Computed values

Q: What does r2SCAN+rVV10 give for LaCu2Ga2 (P4/nmm, No. 129)?
A: The average volume per atom is 18 Å³/atom.

Q: What does PET-OMat-S (machine-learned potential) give for ordered Mg0.5Hg0.5S (Cm, No. 8)?
A: The incompressibility is 52 GPa.

Q: What does DFT (PBEsol) give for Al2Ge2Te7 (C2/m)?
A: The E_f is 0.0 eV/atom.

Task: estimate the DFT (PBEsol) result for K2AlF6 (P-3m1, No. 164) (external pressure of 15 GPa).
Answer: average volume per atom 11 Å³/atom

Task: estimate the DFT (PBEsol) result for Ba4Sn3Ge9 (Cm).
Answer: calculated electronic band gap 0.0 eV

Task: estimate the PET-OMat-S (machine-learned potential) result for Pb3Cd2S5 (I4/mmm, No. 139) (under biaxial strain of +1.5% in the (100) plane).
Answer: strain energy E_s 3.320 meV/atom and average in-plane stress (tensile positive) 1.421 GPa

Q: What does PET-OMAD-S+D3(BJ) (machine-learned potential) give for Bi3S3O2 (I4/mmm, No. 139) (external pressure of 1 GPa)?
A: The average volume per atom is 19 Å³/atom.
Experiment gives Bi3S3O2 (I4/mmm) at ambient pressure a volume of 20.31 Å³/atom (diffraction).

Q: What does WC give for RbCaRhF6 (F-43m, No. 216)?
A: The E_f is -2.4 eV/atom.

Q: What does MACE-MPA-0+D3(BJ) (machine-learned potential) give for SiSe2 (P-3m1, No. 164) (under biaxial strain of +2.25% in the (0001) plane)?
A: The average volume per atom is 21 Å³/atom.
When unstrained SiSe2 (Ibam) is measured, the volume is 28.28 Å³/atom (diffraction).

Q: What does DFT (PBEsol) give for ordered In0.75Ga0.25As0.25Sb0.75 (R3m, No. 160) (under biaxial strain of +0.8% in the (10-10) plane)?
A: The calculated electronic band gap is 0.0 eV.

Q: What does HSE12 give for CaCoNiSi2 (P42/mmc, No. 131)?
A: The calculated electronic band gap is 0.0 eV.

Q: What does vdW-DF3-opt1 give for Cu5RuAl6 (Cmmm, No. 65)?
A: The DOS within ~0.4 eV of E_F is 0.255 states/eV per atom.

Q: What does PBEsol+DMFT give for Mo3GaC2 (P63/mmc) (on the lattice of Cr3GaC2)?
A: The calculated electronic band gap is 0.0 eV.

Task: estimate the hybrid DFT (HSE06) result for CoCu7 (Fm-3m, No. 225) (remark: not the ground state; doubtful).
Answer: polycrystalline longitudinal sound velocity 4.847 km/s, S-wave velocity of the polycrystalline material 2.563 km/s and Debye temperature Θ_D from the average sound velocity 371.4 K

Q: What does DFT (r2SCAN) give for ST12 Si?
A: The E_onset (α = 10 μm⁻¹) is 2.076 eV, the 589 nm reflectivity is 53.03 %, the refractive index at a wavelength of 589 nm is 6.308, the imaginary refractive index (589 nm) is 0.555, the refractive index at a wavelength of 193 nm is 0.923 and the imaginary refractive index (193 nm) is 2.784.
In experiments on Si (diamond, Fd-3m), the refractive index is 3.45 (298 K).

Task: estimate the WC result for NbAg2 (Immm) (on the lattice of NbPt2).
Answer: calculated electronic band gap 0.0 eV